Computed values

Formula	Symmetry	Method	Remark	Top optical phonon [cm-1]	observed
CsI	Fm-3m	GGA-PBEsol	without LO-TO splitting	62	CsI (Pm-3m): highest zone-centre phonon 63.7 cm⁻¹ (give or take 1.7)